cubic Co4Be3B in Im-3m by DFT (r2SCAN) -> volume 8 Å³ per atom
cubic cadmium(II) fluoride by DFT (PBE) -> volume 14 Å³ per atom; vs expt.: volume = 13.03 Å³/atom (diffraction)
tetragonal ThFeP in I41md by DFT (r2SCAN) -> volume 19 Å³ per atom
orthorhombic CaAlO(BO3) in Pnma by DFT (r2SCAN) -> volume 10 Å³ per atom; vs expt.: CaAlO(BO3) (Ccc2): volume = 12.89 Å³/atom (diffraction)
trigonal Hg3IBr5 in P31m by r²SCAN+rVV10 -> volume 31 Å³ per atom
cubic IrSeI in P213 by optB86b-vdW -> volume 22 Å³ per atom
tetragonal Sr4PtBi2 in I-42d by DFT (PBE) -> volume 35 Å³ per atom
monoclinic Cr2VF6 in C2 by r²SCAN+U -> volume 13 Å³ per atom